DFT results

Within GGA-PBEsol, 4H-SiC ((0001) in-plane biaxial strain of +1.5%) is found to have a lowest zone-center optical phonon frequency (negative if imaginary) of 188.8 cm⁻¹ and an ε_∞ (isotropic average) of 7.279. In experiments on unstrained SiC (4H, P63mc), the electronic permittivity is 6.78 (along c). PbBr2 [P42/mnm] was studied in LDA, where its theoretical electronic band gap equals 2.3 eV. Experimentally, PbBr2 (Pnma) has a band gap of 4.1 eV (8 K, two-photon excitation spectroscopy). Within PBE+D3(BJ), In3GaSe3S [P3m1] (at 8 GPa) is found to have a reciprocal of the direction-averaged inverse hole effective mass of 0.326 m_0. Within GGA-PBE, a sheet of Sc2SeTe2 is found to have an ionisation energy of 5.3 eV. Within GGA-PBEsol, Y2ScInN4 [R3m] (+0.75% shear strain between [1-100] and [0001]) is found to have a reciprocal of the direction-averaged inverse hole effective mass of 0.423 m_0, an elastic strain energy of 0.218 meV per atom and a shear stress τ of 0.719 GPa. Within GGA-PBEsol, Sr2AlTaO6 [P4/mmm] (-0.75% biaxial strain in the (110) plane) is found to have a cell volume per atom of 12 Å³ per atom. cubic Ga4PN3 [#215] (under 5 GPa) was studied in LDA (remark: without LO-TO splitting), where its highest phonon wavenumber at q = 0 (without LO–TO splitting) equals 592 cm⁻¹. monoclinic Nb3Co3SnGeSi2 [#6] (+2% strain along the [100] axis, no transverse cell relaxation) was studied in r²SCAN (remark: doubtful: the cells may differ in a second way, such as a distortion that only some of them made, so their differences needn't come from the stated change), where its density of states N(E) averaged over approximately E_F ± 0.2 eV equals 0.817 states/eV per atom, its elastic strain energy equals 3.009 meV per atom and its uniaxial stress (tension positive) equals 3.137 GPa. Within GGA-PBEsol, hexagonal LuGaO3 [#194] (-2.4% [1-100] uniaxial strain) (remark: without LO-TO splitting) is found to have a highest phonon wavenumber at q = 0 (without LO–TO splitting) of 696 cm⁻¹. Within PBE+D3(BJ), rhombohedral Bi2Te2Se [#160] (+1.6% [1-100] uniaxial strain) is found to have an electron band mass of 0.10 m_0. Within GGA-PBEsol, trigonal CaHfS3 [#156] is found to have a cell volume per atom of 21 Å³ per atom. wurtzite GaAs (+2.4% [0001] uniaxial strain) was studied in GFN1-xTB (tight binding), where its cell volume per atom equals 24 Å³ per atom. Measurements on unstrained GaAs (F-43m) find a volume of 22.59 Å³/atom (diffraction).